Volume: calculated and measured

### CsCO2N6 (P21/c)
| source | value | notes |
|---|---|---|
| r2SCAN | 15.74 Å³/atom | calculated |
| lab | 15.32 Å³/atom | 173 K, diffraction |

### rock-salt YSb (Fm-3m)
| source | value | notes |
|---|---|---|
| r2SCAN | 29.93 Å³/atom | calculated |
| PBE0 | 29.71 Å³/atom | calculated |
| LDA | 27.81 Å³/atom | calculated |
| lab | 29.28 Å³/atom | diffraction |

### CsC4O3N2H4Br (P21/c)
| source | value | notes |
|---|---|---|
| r2SCAN | 14.57 Å³/atom | calculated |
| r2SCAN+rVV10 | 13.67 Å³/atom | calculated |
| lab | 14.39 Å³/atom | 293 K, diffraction |

### BaY2ZnO5 (Pnma)
| source | value | notes |
|---|---|---|
| PBE0 | 13.78 Å³/atom | calculated |
| HSE06 | 13.78 Å³/atom | calculated |
| PBE | 14.14 Å³/atom | calculated |
| lab | 13.81 Å³/atom | diffraction |

### SnHPO4 (P21/c)
| source | value | notes |
|---|---|---|
| r2SCAN+rVV10 | 12.55 Å³/atom | calculated |
| lab | 12.88 Å³/atom | diffraction |

### Ag3O4 (P21/c)
| source | value | notes |
|---|---|---|
| r2SCAN | 13.06 Å³/atom | calculated |
| PBE | 13.92 Å³/atom | calculated |
| PBEsol | 12.87 Å³/atom | calculated |
| lab | 12.84 Å³/atom | diffraction |

### cubic Na3SbSe4
| source | value | notes |
|---|---|---|
| r2SCAN | 26.34 Å³/atom | calculated |
| PBE | 27.07 Å³/atom | calculated |
| PBEsol | 25.37 Å³/atom | calculated |
| lab | 26.38 Å³/atom | diffraction |

### C2H8I3NSn (Pna21)
| source | value | notes |
|---|---|---|
| r2SCAN+rVV10 | 16.91 Å³/atom | calculated |
| lab | 17.76 Å³/atom | diffraction |

### C4H14F6N8S2Si (P-1)
| source | value | notes |
|---|---|---|
| r2SCAN+rVV10 | 9.46 Å³/atom | calculated |
| lab | 9.86 Å³/atom | 100 K, diffraction |

### fcc Cr
| source | value | notes |
|---|---|---|
| r2SCAN | 11.52 Å³/atom | calculated |
| HSE06 | 11.34 Å³/atom | calculated |
| LDA | 11.09 Å³/atom | calculated |
| lab | 12.46 Å³/atom | diffraction |

### Pb2Sb2O7 (Ima2)
| source | value | notes |
|---|---|---|
| r2SCAN | 14.11 Å³/atom | calculated |
| PBEsol | 14.11 Å³/atom | calculated |
| HSE06 | 14.1 Å³/atom | calculated |
| lab | 13.93 Å³/atom | diffraction |

### C7H4OBr2 (P21/m)
| source | value | notes |
|---|---|---|
| r2SCAN+D3(BJ) | 12.68 Å³/atom | calculated |
| rVV10 | 12.61 Å³/atom | calculated |
| r2SCAN+rVV10 | 12.47 Å³/atom | calculated |
| lab | 12.96 Å³/atom | 123 K, diffraction |

### Li3Ga(BO3)2 (P-1)
| source | value | notes |
|---|---|---|
| the RPA on the volume (on PBEsol's orbitals) | 9.76 Å³/atom | calculated |
| r2SCAN | 9.69 Å³/atom | calculated |
| lab | 9.46 Å³/atom | diffraction |

### LiCaPb (P-6m2)
| source | value | notes |
|---|---|---|
| r2SCAN | 25.77 Å³/atom | calculated |
| PBEsol | 25.06 Å³/atom | calculated |
| PBE | 26.25 Å³/atom | calculated |
| lab | 25.73 Å³/atom | 293 K, diffraction |

### Ce3MnBi5 (P63/mcm)
| source | value | notes |
|---|---|---|
| r2SCAN | 29.26 Å³/atom | calculated |
| r2SCAN+rVV10 | 28.67 Å³/atom | calculated |
| PBE | 28.8 Å³/atom | calculated |
| lab | 28.70 Å³/atom | 193 K, diffraction |

### C20H17F5N2O2 (P1)
| source | value | notes |
|---|---|---|
| r2SCAN+rVV10 | 9.28 Å³/atom | calculated |
| lab | 10.54 Å³/atom | 293 K, diffraction |